HSE06+D3 run on CuHgSCl (Pmma) finished: volume = 21.9 Å³ per atom [measured: CuHgSCl (Pbam): volume 22.36 Å³/atom (diffraction)]